{"compound": "Al5Os8Re2Ta5", "space_group": "I4/m", "system": "pH: 7", "method": "a Pourbaix diagram (r2SCAN, with tabulated energies of ions and oxides)", "aqueous decomposition free energy ΔG_pbx at 1.23 V and pH 7 [eV/atom]": 6.06, "proportion of atoms other than O and H forming aqueous or gaseous species at 1.23 V and pH 7 [%]": 50, "V(O-containing solid products)/V(parent) at pH 7, E = 1.23 V": 1.0}